Computed values

face-centered cubic elemental silver / r2SCAN / bulk modulus K 103 GPa [observed: bulk modulus 100 GPa (fcc)]
orthorhombic Sr4V2O4(Se2O5)(SeO3)4 (#43) / PBEsol / volume 14.8 Å³ per atom [observed: volume 14.90 Å³/atom (296 K, diffraction)]
tetragonal copper(II) metaarsenite (#135) / r²SCAN, at 300 K with vibrations / volume 15.2 Å³ per atom [observed: volume 14.65 Å³/atom (diffraction)]
Heusler Ru2MnGa / HSEsol / μ_spin(Mn) 3.49 μ_B